## ferroelectric LiNbO3 (space group R3c), +0.5% biaxial strain in the (11-20) plane
GW (G₀W₀@HSE06) results
calculated band gap Eg: 5.67 eV
lab value: unstrained LiNbO3 (trigonal, R3c): band gap = 4.2 eV (single crystal)

## Mg5HgO6 (space group C2/m)
sX-LDA results
calculated band gap Eg: 2.96 eV

## trigonal Ga2AlBN4 (space group P3m1, trigonal)
HSE06 results
calculated band gap Eg: 4.28 eV

## trigonal InGa2AlSb4 (space group P3m1, trigonal)
TASK results
calculated band gap Eg: 0.58 eV

## monoclinic GeCu2O4 (space group C2/c, monoclinic)
r2SCAN results
calculated band gap Eg: 0.93 eV

## KErTe2 (space group R-3m)
HSE06 results
remark: doubtful
calculated band gap Eg: 2.01 eV

## BeLiVO4 (space group I-4), +1.5% biaxial strain in the (100) plane
DD-RSH-CAM results
calculated band gap Eg: 7.49 eV

## monoclinic Se2S (space group C2, monoclinic), biaxial ε∥ = -1.2%, (010) plane
r2SCAN+rVV10 results
calculated band gap Eg: 1.50 eV

## Al2Tl2SSe3 (space group P3m1), -2% biaxial strain in the (0001) plane
r2SCAN results
calculated band gap Eg: 0.19 eV

## tetragonal Zr8CuRuRh2 (space group I4/mmm, tetragonal)
PBEsol results
calculated band gap Eg: 0.00 eV

## 1T-PdSe2 (space group P-3m1), +1.5% shear strain between [0001] and [1-100]
HSE06 results
calculated band gap Eg: 0.00 eV
lab value: unstrained PdSe2 (layered pentagonal, Pbca): band gap = 0.5 eV (optical transmission and reflection)

## orthorhombic AuBiOTe (space group Cmme, orthorhombic), at 3 GPa
MS2 results
calculated band gap Eg: 0.00 eV

## rhombohedral CdInSbS (space group R3m, rhombohedral)
LDA results
calculated band gap Eg: 0.00 eV

## orthorhombic Sr2PbO4 (space group Pbam, orthorhombic)
TASK results
calculated band gap Eg: 2.46 eV
lab value: band gap = 1.75 eV (orthorhombic Pbam, powder, 300 K, UV-Vis diffuse reflectance)

## tetragonal Hf2ZrVN4 (space group P4mm, tetragonal)
HISS results
remark: not the ground state
calculated band gap Eg: 0.00 eV

## cubic Rb2PbZnF6 (space group Fm-3m, cubic), at 2.5 GPa
HSE06 results
calculated band gap Eg: 5.46 eV

## Sr2AgCuO4 (space group C2/m)
HSE06 results
calculated band gap Eg: 1.44 eV

## orthorhombic Sc5GaN6 (space group Pmmm, orthorhombic)
TASK results
calculated band gap Eg: 1.17 eV

## orthorhombic Rb2V2Br5Cl (space group Amm2, orthorhombic)
PBEsol results
remark: not the ground state; doubtful: the gap is so narrow that the bands may be crossed or inverted
calculated band gap Eg: 0.13 eV

## rhombohedral Ga3AlAs3P (space group R3m, rhombohedral)
evGW0@r2SCAN results
calculated band gap Eg: 1.92 eV

## monoclinic Pb2HgO2I2 (space group C2/m, monoclinic)
LDA results
calculated band gap Eg: 1.66 eV

## cubic Ca2BrF3 (space group Pn-3m, cubic)
HSE06 results
calculated band gap Eg: 6.87 eV

## tetragonal InAlSb2 (space group P-4m2, tetragonal)
LAK results
calculated band gap Eg: 0.78 eV

## tetragonal CaZnO2 (space group P4/mmm, tetragonal)
GW (G₀W₀@PBE) results
calculated band gap Eg: 1.61 eV

## orthorhombic FeIr5 (space group Cmmm, orthorhombic), +1.2% strain applied along the [100] axis
HSE06 results
calculated band gap Eg: 0.00 eV

## 1T-PtS2, at 1.5 GPa
HSE06+D3(BJ) results
calculated band gap Eg: 0.26 eV
lab value: PtS2 (P-3m1) at ambient pressure: band gap = 0.7 eV (powder, quoted from Hulliger)

## rhombohedral RbBe2BO3F2 (space group R32, rhombohedral)
r2SCAN results
calculated band gap Eg: 6.76 eV
lab value: optical gap = 7.75 eV (UV absorption edge)

## trigonal Sn3Sb2 (space group P-3m1, trigonal)
rev-vdW-DF2 results
calculated band gap Eg: 0.00 eV
lab value: Sn3Sb2 (phase not stated): band gap = 0 eV (a metal, no gap)

## rhombohedral Sr3LaY3O9 (space group R3, rhombohedral), fixed Ba3LaY3O9 cell
HISS+SOC results
calculated band gap Eg: 5.49 eV

## tetragonal Mo2RhCu (space group P4/mmm, tetragonal)
vdW-DF2 results
calculated band gap Eg: 0.00 eV

## L10 NiFe (space group P4/mmm, tetragonal), biaxial ε∥ = +0.5%, (110) plane
HSE03 results
calculated band gap Eg: 0.00 eV

## InGa2P2As (space group I-4m2), at 0.5 GPa
HSE12 results
calculated band gap Eg: 1.92 eV